DFT results

Q: What does GGA-PBEsol give for monoclinic AgP$_2$ (P2$_1$/c, #14)?
A: The unit-cell edge length a is 6.141 Å, the b lattice parameter is 5.019 Å, the c-axis length is 7.759 Å, the ρ is 5.147 g/cc, the average nearest-neighbor distance is 2.282 Å and the conventional-cell β is 113.6 °.
Measurements on it find a = 6.217, b = 5.059, c = 7.806 Å (on the paper's own axes) and a density of 5.01 g/cm³.

Q: What does GGA-PBE give for hexagonal Zn$_2$SSe (P6$_3$mc, #186)?
A: The unit-cell edge length a is 3.944 Å, the c-axis length is 12.93 Å, the ρ is 4.610 g/cc, the average nearest-neighbor distance is 2.386 Å and the minimum distance between any two atoms is 2.352 Å.